Simulation summary

We ran MS2 on CrLiTl2H6 (space group P-3m1) and found that its theoretical band gap is 0.89 eV.
We ran rev-vdW-DF2 on InLaCl6 (space group C2/c) and found that its ΔHf is -1.86 eV atom⁻¹.
We ran rVV10 on C31H19N3 (space group Cc) and found that its shortest N–X distance (X in the first shell) is 1.165 angstrom and its longest N bond length in the first coordination shell is 1.418 angstrom.
We ran B1WC on PtPdSe2O6 (space group P-1) (uniaxially strained by -1% along [001]) and found that its theoretical Eg (direct) is 2.717 eV.
We ran r2SCAN on Gd4BiSbO4 (space group P4/mmm) and found that its average volume per atom is 20.6 A^3/atom.
When Ni2Fe7 (space group P-3m1) (ε_biax = +2.4% in the (0001) plane) is calculated with PBEsol+DMFT, the highest long-lived on-site d-electron moment in the paramagnetic (PM) phase is 2.142 Bohr magnetons and the max. instantaneous d moment is 2.531 Bohr magnetons.
When Ti2ZrS2Se4 (space group P3m1) is calculated with r2SCAN+D3(BJ), the ΔHf is -1.32 eV atom⁻¹.
We ran r2SCAN on Al5CoRu5Ti (space group I-4m2) and found that its theoretical band gap is 0.00 eV.
When PbMgSSe (space group R3m) (uniaxially strained by -1.2% along [0001]) is calculated with PET-OMat-S (machine-learned potential), the E_strain is 0.777 meV per atom and the σ (uniaxial, tension positive) is -0.857 GPa.
When SnNi2Rh (space group P4/mmm) is calculated with TASK, the theoretical band gap is 0.00 eV.
We ran PBEsol on Ag2Ni3Co5 (space group Amm2) and found that its net spin moment is 1.04 μ_B/atom.
We ran r2SCAN+D3(BJ)+SOC on tetragonal YC2 (strained +5.4% in shear between [100] and [001]) and found that its theoretical band gap is 0.00 eV. Measurements on unstrained YC2 (I4/mmm) find a band gap of 0 eV (a metal, no gap).
When GaAlNb2 (space group P2/c) is calculated with MACE-MPA-0 (machine-learned potential), the ΔHf is -0.25 eV atom⁻¹.
When Sn4Rh (space group P3_121) (under 1.5 GPa pressure) is calculated with r2SCAN+D3(BJ)-ATM, the electronic density of states near the Fermi level (within about 0.4 eV) is 0.281 states/eV per atom.
When Pd2Cu13 (space group P-1) (+1.5% biaxial strain in the (001) plane) is calculated with MEAM (force field), the E_strain is 2.716 meV per atom and the direction-averaged in-plane stress σip (positive for tension) is 2.382 GPa.
When AgCu4Pd (space group F-43m) is calculated with MS-B86bl (remark: doubtful: it includes the strain energy of another functional's geometry), the ΔHf is 0.01 eV atom⁻¹.